DFT results

We ran DFT (PBE) on InAlPAs [P3m1] (+3% uniaxial strain along [11-20]) and found that its atomic volume is 25.2 Å³ per atom.

When monoclinic ordered Hf$_{0.5}$Ti$_{0.5}$Se$_{2}$ [P2$_{1}$/m] (P21/m atomic arrangement with 50% mixed pairs) is calculated with DFT (PBE), the unit-cell parameter a is 6.833 Å, the lattice parameter b is 3.857 Å, the c-axis lattice parameter is 10.62 Å, the ρ$_{calc}$ is 6.759 g/cm³, the mean NN distance is 2.633 Å and the ∠(a, c) of the conventional cell is 107.8 degrees.

We ran PBEsol+D3(BJ) on trigonal Al$_{3}$As$_{2}$Sb [P3m1] (+1% (10$\bar{1}$0) biaxial strain) and found that its electron band mass is 0.09 m0.

We ran MACE-MPA-0 (machine-learned potential) on tetragonal Ba$_{2}$O$_{8}$Si$_{2}$Sn [P4bm] and found that its atomic volume is 15.7 Å³ per atom.

We ran WC on sulvanite-type Cu$_{3}$Te$_{4}$V and found that its lowest Γ-point phonon frequency excluding acoustic modes (imaginary reported as negative) is 49.63 cm^-1.

We ran B3LYP on SrHfO3 [R3m] and found that its calculated lowest direct bandgap is 6.117 eV. Experimentally, SrHfO3 (Pnma) has a band gap of 6.1 eV (film, spectroscopic ellipsometry).

We ran vdW-DF-cx on orthorhombic Al$_{2}$F$_{8}$KTl [Cmmm] and found that its direction-averaged hole mass m$_{h}$ (harmonic mean) is 1.465 m0.

We ran GW (G0W0@PBEsol) on wurtzite AlP and found that its calculated lowest direct bandgap is 3.326 eV. Measurements on AlP (zincblende, F-43m) find a smallest direct gap of 3.62 eV (298 K).